DFT results

According to DFT-r2SCAN, Pd6Pt2Zn3Cd (I4mm) has a bulk modulus of 173 GPa.
At the DFT-HSE06 level, a (100) slab of InAl₂NP₂ (Imm2) (3.8 Å slab) shows an ionization energy of 6.4 eV.
According to DFT-HSE06, a (101) slab of Ra₂TeH₂ (I4/mmm) (8.5 Å slab) has an ionization energy of 3.1 eV.
According to DFT-PBEsol, a (010) slab of TbIr₂B₂ (Fddd) (4.6 Å slab) has a work function of 4.5 eV.
At the r2SCAN+SOC level, ScAgZn₂ (F-43m) shows a density of states within about 0.2 eV of the Fermi level of 0.387 states/eV per atom and a mean Fermi velocity of 6.135 10⁵ m/s.
At the DD-r2SCANH level, a neutral Ge-on-Si antisite (next to 2 Ge and 2 Si) in SnGeSi4 (I-4m2) (30-atom cell) shows a theoretical widest gap near the Fermi level of 0.780 eV and a theoretical gap between filled and empty levels of 0.780 eV.
According to DFT-HSE06, AlAsS₄ (I-4) (remark: doubtful) has a hole mass (harmonic mean over directions) of 1.347 m_e.
At the PBEsol+DMFT level, Zr3Ru2Sn3 (P-62m) shows a largest lasting moment of a d shell in the paramagnet of 0.068 μB, a largest instantaneous moment of a d shell of 1.482 μB and a mass enhancement of the quasiparticles of 1.055.
At the PBEsol+D3 level, SrCaBi₂O₆ (R3) shows a formation energy of -2.0 eV per atom.
At the TM level, Sc₈C₃O (R-3m) shows a density of states within about 0.4 eV of the Fermi level of 0.639 states/eV per atom.
According to DFT-HSE06, Si substituting for Ge (site 2 of 2) in HfGe3O8 (C2/m) (1 in 9) (remark: doubtful: it includes the strain energy of another functional's geometry) has a substitution energy of -2.9 eV.
At the DFT-PBEsol level, BaAu₃Bi₃ (P6₃/m) shows a lattice constant a of 9.623 Å, a lattice constant c of 4.803 Å, a density of 11.69 g/cm³, a mean distance to the nearest neighbour of 2.935 Å and a shortest distance between two atoms of 2.866 Å.
According to DFT-PBEsol, MgMnGe (P4/nmm) has a density of states within about 0.2 eV of the Fermi level of 0.551 states/eV per atom, a spin polarisation near the Fermi level of -16.41 % and a largest spin moment on one atom of 1.961 μB. Measurements on it find an ordered moment of 2.9 μB (powder, for Mn, 2 K, neutron diffraction).
At the r2SCAN+rVV10 level, the (010) surface of IrPTe (Pmn21) (9.8 Å film) shows a theoretical band gap of 0.0 eV.
According to DFT-HSE06, the point defect In_{Sn} (9-fold site) in Sr₃Ga₂Sn₃ (P2₁/m) (1-in-12 replacement) has a substitution energy of 0.3 eV.
At the DFT-PBEsol level, the (10-10) surface of LaRh2 (P63/mmc) (4.6 Å film) shows a surface energy of 1.6 J/m².
At the DFT-HSE06 level, the point defect Al_{Co} (site 2 of 2) in Co₂B₂O₅ (P-1) (1-in-8 replacement) shows a lattice constant a of 3.190 Å, a lattice constant b of 6.109 Å, a lattice constant c of 9.154 Å, a mean distance from the doped site to its 6 nearest neighbours of 1.921 Å and a change in volume per atom of -1.540 %.
At the SevenNet-0 (machine-learned potential) level, Ba3In2AsP3 (Cm) shows a formation energy of -0.8 eV per atom.
According to DFT-HSE06, the (11-20) surface of Cd5S2Se3 (R3m) (8.5 Å film) has a theoretical band gap of 2.4 eV.
According to WC, the point defect Se_{P} (site 4 of 4) in Zr₇P₄ (P-1) (1-in-16 replacement) has a density of states within about 0.4 eV of the Fermi level of 0.678 states/eV per atom.
According to DFT-r2SCAN, the (110) surface of RuNi3Al4 (P4/mmm) (8.3 Å film) has a mean distance to the nearest neighbour of 2.444 Å, a distance between the film's outermost nuclei of 6.364 Å and a shortest distance between two atoms of 2.363 Å.
At the HISS+SOC level, a (110) slab of LiScPdSn (F-43m) (4.6 Å slab) shows an electron affinity of 2.7 eV.
At the PBEsol+DMFT level, Fe₃Al (Fm-3m) shows a largest lasting moment of a d shell in the paramagnet of 2.296 μB and a largest instantaneous moment of a d shell of 2.597 μB.
At the PBEsol+D3(BJ) level, a (11-20) slab of Zn₃S₂Se (P3m1) (5.8 Å slab) shows an electron affinity of 3.7 eV.
At the DFT (LDA) level, FeOs₂RuAl₈ (Pm) shows a density of states within about 0.4 eV of the Fermi level of 0.398 states/eV per atom, a spin polarisation near the Fermi level of 5.22 % and a largest spin moment on one atom of 0.358 μB.
According to MACE-MPA-0 (machine-learned potential), UNi₄Pt (R3m) has a volume of 14 Å³ per atom.
At the DFT-r2SCAN level, Sr₆Sb₃O₂ (I4/mmm) shows a formation energy of -1.9 eV per atom.
According to DFT-r2SCAN, Al2SnTe (I-42d) has a shear modulus (Hill average) of 26.43 GPa, a Young's modulus (Hill average) of 66.73 GPa, an elastic constant C11 of 70.48 GPa, an elastic constant C12 of 36.19 GPa, an elastic constant C13 of 33.81 GPa and an elastic constant C33 of 72.73 GPa.
At the DFT-PBEsol level, Ti₂CoZn (P4/mmm) shows a density of states within about 0.2 eV of the Fermi level of 0.915 states/eV per atom and a mean Fermi velocity of 2.588 10⁵ m/s.
According to PET-OMat-S (machine-learned potential), Sr3CaAu2Zn6 (Pm) has a formation energy of -0.4 eV per atom.
At the rVV10 level, ordered In₀.₈₇₅Ga₀.₁₂₅Se (Cm) (remark: without LO-TO splitting) shows a highest zone-center phonon of 234 cm⁻¹.
According to DFT-HSE06, the point defect Ta_{Cu}[0] in TaIr₂Cu (P4/mmm) (simulation box of 32 atoms) has a density of states within about 0.4 eV of the Fermi level of 0.289 states/eV per atom.